Simulation summary

1. hexagonal BN, +0.5% axial strain in the [11-20] direction: DFT-LDA volume 8.7 Å³ per atom; vs experimental value: unstrained BN (P63/mmc): volume = 9.04 Å³/atom (diffraction)
2. D022 VPt3 (space group I4/mmm), +1.5% uniaxial strain along [110]: HSE06 hybrid DFT volume 15.0 Å³ per atom; vs experimental value: unstrained VPt3 (I4/mmm): volume = 14.36 Å³/atom (diffraction)
3. Mg2Si2AsP3 (space group No. 5): DFT (PBEsol) volume 21.3 Å³ per atom
4. Sc2MnFeAu8 (space group No. 139): HSEsol volume 17.1 Å³ per atom